First-principles data

Compound; Space group; System; Method; Remark; Volume per atom [Å³ per atom]; experimental value
Ba2Ag2PBi; #187; -; PET-MAD-S 1.6 (machine-learned potential); -; 29.8; -
Nb2ZrHfO8; #3; -; r²SCAN; -; 12.1; -
Sr3Si2P4; #15; -; SevenNet-l3i5 (machine-learned potential); -; 25.2; -
Ga3Al3P4As2; Pmm2; +1% uniaxial strain along [010]; GFN1-xTB (tight binding); -; 22.2; -
gallium(III) antimonide; #123; -; GGA-PBEsol; -; 24.7; -
D019 Rh3Mo; #194; -; GGA-PBE; -; 14.3; volume = 14.02 Å³/atom (diffraction)
antimony(III) sulfide; #12; -1.5% strain applied along the [100] axis; SevenNet-0+D3(BJ) (machine-learned potential); -; 23.0; unstrained Sb2S3 (Pnma): volume = 24.38 Å³/atom (293 K, diffraction)
NaLi2F3; Immm; -; SevenNet-l3i5 (machine-learned potential); -; 10.1; -
GaScLa2O6; #225; -; GGA-PBE; -; 12.7; -
Ga3AsSb2; #9; chemically ordered, P1; PET-MAD-S 1.6 (machine-learned potential); -; 26.7; -
GaIn3Se4; #156; -; PBE+D3(BJ); -; 28.0; -
Ti2HF; #115; -; GGA-PBE; -; 11.5; -
Ni2CoRuSi8; #10; (001) biaxial strain, ε = -1%; PET-OMat-S (machine-learned potential); -; 13.6; -
NiPd2Co; #123; (110) biaxial strain, ε = +1.5%; GGA-PBE; -; 13.5; -
rocksalt nickel monoxide; -; (001) biaxial strain, ε = +2%; r²SCAN; "not the ground state; doubtful"; 9.4; unstrained NiO (Fm-3m): volume = 9.12 Å³/atom (diffraction)
PbGeSSe; #160; -; PET-OMAD-S (machine-learned potential); -; 23.6; -